Calculated properties

## CoPtGe2 (P21/m)
r²SCAN results
formation energy: -0.31 eV per atom

## BaAg2SiS4 (I-42m)
HSE06 results
formation energy: -1.04 eV per atom

## Al3C (R-3m)
r2SCAN+rVV10 results
formation energy: -0.01 eV per atom

## MgAl2GeSb4 (I-42m)
r2SCAN+rVV10 results
formation energy: -0.17 eV per atom

## RbKNa2Bi2Si2O7(CO3)2 (P1)
r2SCAN+rVV10 results
formation energy: -2.09 eV per atom

## BaS2 (C2/c)
r²SCAN results
formation energy: -1.67 eV per atom

## Ta3Co3GaSiAs (C222)
r²SCAN results
formation energy: -0.51 eV per atom

## Nb5Ru3 (Im-3m)
r²SCAN results
formation energy: -0.28 eV per atom

## YbAgSn (P-6m2)
r²SCAN results
formation energy: -0.58 eV per atom

## Cs2Ni5Al2O6(AsO4)2 (P-1)
r2SCAN+U+rVV10 results
formation energy: -1.88 eV per atom

## SrLaAlSiO6 (F-43m)
r²SCAN results
formation energy: -3.36 eV per atom

## NiMo2O7 (P2/c)
r2SCAN+U+rVV10 results
formation energy: -1.74 eV per atom

## Cu2CoSiO4 (Pmn21)
r2SCAN+U results
formation energy: -1.56 eV per atom

## AuGa6Br6Cl5 (P1)
rev-vdW-DF2 results
formation energy: -0.80 eV per atom

## Ni15Zn12Al2As2 (P2/m)
r²SCAN results
formation energy: -0.28 eV per atom

## delafossite CuGaO2 (R-3m)
r2SCAN+U+rVV10 results
formation energy: -1.61 eV per atom

## Cu2ZrSiS5 (C2)
r²SCAN results
formation energy: -0.86 eV per atom

## sulvanite-type Cu3VTe4
r²SCAN results
formation energy: -0.30 eV per atom

## Zr3Te2 (I4/mmm)
r2SCAN+rVV10 results
formation energy: -0.85 eV per atom

## RbCuZrS3 (Cmcm)
r²SCAN results
formation energy: -1.49 eV per atom

## Pb5Bi4Te5 (Imm2), spin polarization neglected
r2SCAN+rVV10 results
formation energy: -0.32 eV per atom

## Ni3Cu3Ge2Si (P-62m)
r²SCAN results
formation energy: -0.12 eV per atom

## Tm4GaTe3 (P2/c)
PBEsol results
formation energy: -1.15 eV per atom

## w-BN
HSEsol results
formation energy: -1.40 eV per atom
experiment: formation enthalpy -263.2 kJ/mol (powder, 298.15 K, fluorine bomb calorimetry)